Computed values

crystal, space group, theory, result, experiment
LaCuSb, P63/mmc, PET-MAD-S 1.6 (machine-learned potential), C44 45.58 GPa; ν_VRH 0.287; polycrystalline longitudinal elastic wave velocity vl 3.845 km s⁻¹; transverse elastic wave velocity in the polycrystal 2.101 km s⁻¹; θD from elastic constants 239.1 K, -
TlSe-type TlInS2, I4/mcm, PET-OMAD-S (machine-learned potential), C44 9.33 GPa; ν_VRH 0.305; polycrystalline longitudinal elastic wave velocity vl 2.770 km s⁻¹; transverse elastic wave velocity in the polycrystal 1.466 km s⁻¹; θD from elastic constants 167.3 K, -
Bi2Sn2Ca, R-3m, PET-OMAD-S (machine-learned potential), C44 29.86 GPa; ν_VRH 0.274; polycrystalline longitudinal elastic wave velocity vl 2.951 km s⁻¹; transverse elastic wave velocity in the polycrystal 1.646 km s⁻¹; θD from elastic constants 172.7 K, -
Al2CaSb2, R-3m, PET-OMAD-S (machine-learned potential), C44 28.88 GPa; ν_VRH 0.250; polycrystalline longitudinal elastic wave velocity vl 4.625 km s⁻¹; transverse elastic wave velocity in the polycrystal 2.671 km s⁻¹; θD from elastic constants 291.4 K, -
La2CaSiO6, R-3, MACE-MPA-0 (machine-learned potential), C44 42.97 GPa; ν_VRH 0.341; polycrystalline longitudinal elastic wave velocity vl 5.960 km s⁻¹; transverse elastic wave velocity in the polycrystal 2.929 km s⁻¹; θD from elastic constants 421.0 K, -
Cu2Mg2PAs, P-6m2, PET-MAD-S 1.6 (machine-learned potential), C44 5.78 GPa; ν_VRH 0.398, -
FePd2Al3, P4/mmm, MACE-MPA-0 (machine-learned potential), C44 94.64 GPa; ν_VRH 0.314; polycrystalline longitudinal elastic wave velocity vl 6.036 km s⁻¹; transverse elastic wave velocity in the polycrystal 3.146 km s⁻¹; θD from elastic constants 441.4 K, -
CrTi2, I4/mmm, MACE-MPA-0 (machine-learned potential), C44 24.56 GPa; ν_VRH 0.342; polycrystalline longitudinal elastic wave velocity vl 5.182 km s⁻¹; transverse elastic wave velocity in the polycrystal 2.542 km s⁻¹; θD from elastic constants 346.4 K, -
Al4CuCo2Mo, R-3m, MACE-MPA-0 (machine-learned potential), C44 57.18 GPa; ν_VRH 0.342; polycrystalline longitudinal elastic wave velocity vl 6.258 km s⁻¹; transverse elastic wave velocity in the polycrystal 3.064 km s⁻¹; θD from elastic constants 438.3 K, -
rutile SnO2, -, MACE-MPA-0 (machine-learned potential), C44 86.03 GPa; ν_VRH 0.290; polycrystalline longitudinal elastic wave velocity vl 6.559 km s⁻¹; transverse elastic wave velocity in the polycrystal 3.564 km s⁻¹; θD from elastic constants 509.6 K, "C44 = 103.1 GPa (cassiterite (rutile structure), 298 K), Poisson's ratio = 0.29 (single crystal, Voigt-Reuss-Hill average of ultrasonic elastic constants), longitudinal speed of sound = 7.02 km/s (rutile), transverse speed of sound = 3.4 km/s (cassiterite, mean value for mineral), Debye temperature = 570 K"
TaCo2Al5, I4/mmm, MACE-MPA-0 (machine-learned potential), C44 110.3 GPa; ν_VRH 0.241; polycrystalline longitudinal elastic wave velocity vl 6.510 km s⁻¹; transverse elastic wave velocity in the polycrystal 3.803 km s⁻¹; θD from elastic constants 523.6 K, -
NiCoFe2, P-6m2, EAM (force field), C44 42.34 GPa; ν_VRH 0.359; polycrystalline longitudinal elastic wave velocity vl 4.975 km s⁻¹; transverse elastic wave velocity in the polycrystal 2.330 km s⁻¹; θD from elastic constants 348.4 K, -